Computed values

With PW91, we obtain for ZrHfO4 [P-4m2] (at 12 GPa) (remark: without LO-TO splitting) a highest zone-center phonon frequency of 694 cm⁻¹.
With LDA, we obtain for SrLiSn [P6₃/mmc] a volume of 26 Å³ per atom.
In the lab, unstrained MnSi (P213) shows a band gap of 0 eV (a metal, no gap). Calculations on B20 manganese monosilicide (+1.6% [111] uniaxial strain, lateral dimensions fixed) with PBEsol yield a computed band gap of 0.0 eV.
Calculations on Ti₃Co₃Ge₂Si [P-6] ((0001) plane strained biaxially by +2%) with SevenNet-0 (machine-learned potential) yield an energy relative to the unstrained cell of 4.463 meV/atom and a mean in-plane stress, positive in tension of 2.463 GPa.
In the lab, HfSiO4 (I41/amd) shows a formation enthalpy of -2050 kJ/mol (powder, 298 K, drop solution calorimetry). With PBE, we obtain for hafnium silicate [Cmmm] a formation energy of -2.9 eV per atom.
Calculations on AlB₇N₈ [P-6m2] (under an applied pressure of 3 GPa) with PBE+D3(BJ) yield a volume of 9 Å³ per atom.
With PBEsol, we obtain for ordered Ta₀.₂Nb₀.₈ [Fmmm] (fixed TaMo₄ cell) a density of states within about 0.2 eV of the Fermi level of 1.343 states/eV per atom.
Calculations on Sn₂CGe [R3m] (uniaxial strain ∥ [1-100]: +1%) with r2SCAN yield a density of states within about 0.2 eV of the Fermi level of 0.158 states/eV per atom and a mean Fermi velocity of 4.408 10⁵ m/s.
Experiment gives MnV (Pm-3m) a volume of 12.19 Å³/atom (diffraction). With PBEsol, we obtain for MnV [P-6m2] a volume of 12 Å³ per atom.
Experimentally, unstrained LaGaO3 (R-3c) has a volume of 11.91 Å³/atom (diffraction). Calculations on rhombohedral lanthanum gallate ((0001) plane strained biaxially by +1.5%) with PBE yield a volume of 13 Å³ per atom.
Calculations on GeSi₅ [P3m1] with PBE+rVV10L yield a formation energy of 0.0 eV per atom.
Calculations on a two-dimensional (2D) nanosheet of ordered As₂S₁.₅Se₁.₅ with TPSS (remark: doubtful: it includes the strain energy of another functional's geometry) yield a formation energy of -0.1 eV per atom.
Calculations on In₂AlGaS₆ [R3] with PBEsol yield a computed band gap of 0.9 eV.
Calculations on TiTaNbCo₉ [P4mm] with r2SCAN yield a volume of 11 Å³ per atom.
Experiment gives Ge2Sb2Te5 (phase not stated) a density of 6.15 g/cm³ (approximate). Calculations on GST [P1] with PBEsol yield a lattice constant a of 6.029 Å, a lattice constant b of 7.313 Å, a lattice constant c of 7.313 Å, a density of 6.317 g/cm³ and a mean distance to the nearest neighbour of 2.859 Å.
With PBEsol, we obtain for MnFePd₆ [Fm-3m] a formation energy of -0.1 eV per atom.